Ni4VGeO8 (Imm2); PBE+U; formation energy from the elements -1.71 eV/atom
monoclinic ordered In0.6Ga0.4N (Cm); DFT (LDA) (remark: doubtful: it includes the strain energy of another functional's geometry); formation energy from the elements -0.35 eV/atom
In3AlN4 (Cmmm); r2SCANh; calculated E_g 1.37 eV
tetragonal Ba2ZrPbO6 (P4/mmm); DFT-PBEsol (remark: without LO-TO splitting); ω_max(Γ) 693 1/cm
MnP-type NiSi (Pnma), +2.4% (100) biaxial strain; DFT-PBE; volume per atom 12.6 Å3/atom [measured: unstrained NiSi (Pnma): volume 12.09 Å³/atom (diffraction)]
ScPb2TaS6 (Fm-3m); DFT-PBE (remark: doubtful: it includes the strain energy of another functional's geometry); formation energy from the elements -0.85 eV/atom
tetragonal ordered Cd0.5Zn0.5Te (P-4m2), -1% (001) biaxial strain; DFT-PBE (remark: doubtful); orientationally averaged electronic relative permittivity ε_r,∞ 9.308; long-wavelength index of refraction (isotropic average) 3.051
rhombohedral ordered Al0.5In0.5N (R-3m); DFT-PBE; calculated E_g 1.71 eV [measured: Al0.5In0.5N (alloy, wurtzite, P63mc): optical gap 2.56 eV (film, sputtered on sapphire, degenerate n-type 10^20-10^21 cm-3, Burstein-Moss shifted)]
CrMo3O12 (Pm), +1% uniaxial strain along [010]; rVV10; hole effective mass (harmonic mean over directions) 1.867 mₑ; energy difference ΔE with respect to the unstrained lattice 0.733 meV/atom; σ (uniaxial, tension positive) 1.863 GPa
trigonal InGaAsSb (P3m1); CHGNet 0.3.0 (machine-learned potential) (remark: without LO-TO splitting); ω_max(Γ) 151 1/cm
rhombohedral CuInBr4 (R-3m); DFT-r2SCAN; calculated minimum vertical band gap 1.170 eV
wurtzite AlAs (P63mc), on the lattice of GaAs; GFN1-xTB (tight binding); Voigt–Reuss–Hill shear modulus 25.37 GPa; Young's modulus (Voigt–Reuss–Hill average) 60.82 GPa; elastic stiffness coefficient c11 70.43 GPa; elastic stiffness coefficient c12 18.60 GPa; elastic stiffness coefficient c13 9.40 GPa; elastic stiffness coefficient c33 87.16 GPa [measured: unstrained AlAs (F-43m): shear modulus 44 GPa, Young's modulus 116 GPa]
monoclinic Ga3AsP2O12 (C2); DFT-r2SCAN; unit cell dimension a 8.629 Å; cell length b 4.896 Å; c lattice constant 11.20 Å; density ρ 3.777 g/cm^3; mean nearest-neighbour distance 1.623 Å; β (conventional cell) 90.11 deg
Mn2AlSb (P21), -1.6% biaxial strain in the (100) plane; PET-OMat-S (machine-learned potential); volume per atom 15.3 Å3/atom
HfSiO4 (Cmmm), -1.2% biaxial strain in the (001) plane; DFT-PBE; unit cell dimension a 6.301 Å; cell length b 6.500 Å; c lattice constant 3.004 Å; density ρ 7.303 g/cm^3; mean nearest-neighbour distance 1.853 Å; shortest Hf nearest-neighbour distance 2.050 Å [measured: unstrained HfSiO4 (tetragonal, I41/amd): density 7 g/cm³ (298 K)]
trigonal YLuO3 (P3m1), +2.4% (0001) biaxial strain; DFT-PBE (remark: without LO-TO splitting); ω_max(Γ) 494 1/cm
Zr2Ti2Hf3Si5 (C2), at 6 GPa; r2SCAN+rVV10; D(E) averaged from about 0.4 eV below to about 0.4 eV above E_F 0.606 states/eV per atom
monoclinic W4S3Se4Te (Cm), uniaxial strain ε = -0.8% along [010]; rev-vdW-DF2 (remark: doubtful); electron band mass 0.53 mₑ
monoclinic Sn2Pt2S7Se (Cm); PET-OMAD-S (machine-learned potential); B_0 41 GPa
monoclinic CdMnTe2 (Cm), +0.75% (001) biaxial strain; mBJ; magnetization M 0.00 μ_B/atom
cubic RbPbBr3 (Pm-3m), at 4 GPa; SCAN; hole effective mass (harmonic mean over directions) 0.095 mₑ
orthorhombic ZrIrSi2 (Pmc21); DFT-PBEsol; volume per atom 15.8 Å3/atom
hexagonal ordered Cd0.5Mg0.5 (P-6m2); DFT-PBE; elastic stiffness coefficient c33 81.94 GPa; elastic stiffness coefficient c44 16.71 GPa; Poisson's ratio (Voigt–Reuss–Hill average) 0.343; aggregate compressional wave velocity V_P 3.459 km s⁻¹; shear sound speed (polycrystalline) 1.689 km s⁻¹; Θ_D (elastic) 201.2 K
orthorhombic ordered Sc0.75Al0.25N (Pmmm), +1.5% (100) biaxial strain, out-of-plane dimension fixed; DFT-PBEsol; energy difference ΔE with respect to the unstrained lattice 7.526 meV/atom; average in-plane stress (tensile positive) 7.740 GPa